Calculated properties

Calculations on GaInMgTe4 (I-4) with r2SCAN yield a calculated band gap of 1.1 eV. Calculations on Ga3MgY (Cmcm) with anisotropic Eliashberg theory in r2SCAN yield a superconducting temperature by anisotropic Eliashberg theory in r2SCAN, with any correction for spin-orbit coupling of 1.0 K. With r2SCAN, we obtain for C6Ta5Zr (C2/m) a ratio of the second-greatest to the greatest of the three principal plasma energies of 0.99, a share of sunlight that a flat surface absorbs of 34 %, a transmittance of daylight through a film 10 nm thick of 52 %, a plasmonic quality −ε1/ε2 at 633 nm of 0.98, a reflectance at 633 nm of 65 % and a contrast of the reflectance between polarisations at 633 nm of 1 points. With r2SCAN, we obtain for CaScPd2 (P4/mmm) a net moment of 0.0 μB per atom. Calculations on kesterite-type CZTS with r2SCAN+rVV10 yield a bulk modulus of 81 GPa. Experiment gives it a bulk modulus of 74 GPa (ordered kesterite, 300 K, high-pressure powder XRD). With r2SCAN, on the structure from HSE06, of the electrons alone, at long wavelengths, we obtain for thortveitite (scandium disilicate) (C2/m) a refractive index in r2SCAN of 1.826 and a birefringence in r2SCAN of 0.076. Experimentally, Sc2Si2O7 (C2/m) has a refractive index of 1.756 (thortveitite, single crystal, at 589 nm, least principal value). Calculations on a (30-1)-oriented surface of π-erbium orthoborate with r2SCAN+rVV10 yield a surface energy of 1.2 J/m². With Boltzmann transport with scattering in proportion to the density of states (r2SCAN's bands fitted to HSE06's, with spin-orbit coupling), we obtain for Bi2S6Sr5Te2 (P-3m1) (temperature: 600, bands: hse06, doping: 19) a Seebeck coefficient with 10¹⁹ electrons per cm³ at 600 K, with scattering in proportion to the density of states of -168 μV/K and a Seebeck coefficient with 10¹⁹ holes per cm³ at 600 K, with scattering in proportion to the density of states of 321 μV/K. With r2SCAN, we obtain for C2TaTi (P4/mmm) an energy of formation of -0.9 eV per atom. With r2SCAN+rVV10, we obtain for a (010)-oriented surface of Li5O5Ta (C2/m) a surface energy of 0.9 J/m². With r2SCAN, we obtain for thorium digermanide (ThGe2) (Cmcm) a volume of 24 Å³ per atom. Calculations on In2Mg2Se5 (P-3m1) with rev-vdW-DF2 yield an energy of formation of -0.8 eV per atom.